{"compound": "alpha-selenium monobromide", "system": "2 GPa", "method": "r2SCAN meta-GGA", "effective mass of electrons [m_e]": 0.41}
{"compound": "CsAgO", "space_group": "No. 139", "system": "6 GPa", "method": "HSE06@PBE", "calculated minimum vertical band gap [eV]": 2.597}
{"compound": "tetragonal hafnia", "system": "uniaxial [001] strain of +2.4%", "method": "MACE-MPA-0+D3(BJ) (machine-learned potential)", "volume [Å3/atom]": 11.2, "observed": "unstrained HfO2 (P21/c): volume = 11.53 Å³/atom (diffraction)"}
{"compound": "Ga2PSb", "space_group": "No. 115", "method": "SevenNet-0 (machine-learned potential)", "bulk modulus [GPa]": 54}
{"compound": "InGa3Se3S", "space_group": "No. 156", "method": "PET-MAD-S 1.6+D3(BJ) (machine-learned potential)", "remark": "without LO-TO splitting", "highest optical phonon frequency at Γ [1/cm]": 324}
{"compound": "Sc2TaBiN4", "space_group": "P-6m2", "system": "+1.5% uniaxial strain along [1-100]", "method": "GGA-PBE", "mean transverse strain ε_trans [%]": -0.370}
{"compound": "SnGe", "space_group": "No. 186", "system": "4.5 GPa", "method": "MACE-MPA-0 (machine-learned potential)", "enthalpy difference with respect to the zincblende (ZB) structure [meV atom⁻¹]": -5.82}
{"compound": "BiSbSeTe2", "system": "sheet, +2% biaxial strain in its plane", "method": "r²SCAN+D3(BJ)", "calculated minimum vertical band gap [eV]": 1.173}
{"compound": "α-germanium telluride", "space_group": "No. 160", "system": "uniaxial [0001] strain of -1.2%", "method": "RPBE", "E(ε) − E(0) [meV atom⁻¹]": 0.405, "uniaxial stress σ (positive in tension) [GPa]": -0.256}
{"compound": "WMo2VTe8", "space_group": "No. 6", "method": "r²SCAN+rVV10", "mean density of states in a window of roughly ±0.4 eV centred on EF [states/eV per atom]": 0.348}
{"compound": "ilmenite-type silver bismuthate", "system": "(0001) biaxial strain, ε = -1.6%", "method": "PET-OMAD-S (machine-learned potential)", "E(ε) − E(0) [meV atom⁻¹]": 4.018, "mean in-plane stress σ∥ (positive = tensile) [GPa]": -2.795}
{"compound": "MgCd4Zn3O8", "space_group": "Pm", "system": "-1.2% uniaxial strain along [001]", "method": "GGA-PBEsol", "E(ε) − E(0) [meV atom⁻¹]": 0.507, "uniaxial stress σ (positive in tension) [GPa]": -0.906}
{"compound": "WMo3S3Te5", "space_group": "No. 6", "system": "3 GPa", "method": "PBE0@PBE", "calculated band-gap energy [eV]": 1.57}
{"compound": "In6N5P", "space_group": "No. 156", "system": "(0001) biaxial strain, ε = +0.8%", "method": "PET-OMAD-S (machine-learned potential)", "volume [Å3/atom]": 17.1}
{"compound": "Ir2CoNiSi4", "space_group": "Pm", "method": "GGA-PBE", "distance from silicon to the closest atom in its first coordination shell [angstrom]": 2.314, "longest Si bond length in the first coordination shell [angstrom]": 2.752}
{"compound": "Cs2LiBiCl6", "space_group": "No. 123", "method": "PET-OMat-S (machine-learned potential)", "lowest optical phonon frequency at Γ (imaginary shown as negative) [1/cm]": -124.9}
{"compound": "beta-diniobium nitride", "method": "DFT-LDA", "volume [Å3/atom]": 13.0}
{"compound": "RuCoPtSi6", "space_group": "No. 164", "system": "P-3m1 site ordering, fraction of unlike pairs = 0%", "method": "GGA-PBEsol", "calculated band-gap energy [eV]": 0.00}
{"compound": "Nb6AlSb", "space_group": "No. 200", "method": "GGA-PBE", "enthalpy of formation [eV per atom]": -0.23}
{"compound": "Ni8Ge3Si", "space_group": "No. 44", "system": "3 GPa", "method": "GGA-PBEsol", "volume [Å3/atom]": 11.1}
{"compound": "MnFe2Ni5", "space_group": "C222", "system": "+1% biaxial strain in the (001) plane", "method": "GGA-PBEsol", "longest Mn bond length in the first coordination shell [angstrom]": 2.559, "strain component in the direction normal to (001) [%]": -0.604}
{"compound": "Pt4S3Se5", "space_group": "No. 156", "system": "(0001) biaxial strain, ε = -2.4%", "method": "r²SCAN+D3(BJ)", "volume [Å3/atom]": 20.2}
{"compound": "Sn5S7Se3", "space_group": "No. 156", "system": "P3m1 site ordering, fraction of unlike pairs = 10%", "method": "PET-MAD-S 1.6+D3(BJ) (machine-learned potential)", "enthalpy of formation [eV per atom]": -0.54}
{"compound": "InAlPAs", "space_group": "No. 25", "method": "HSE06@PBE", "calculated band-gap energy [eV]": 1.79}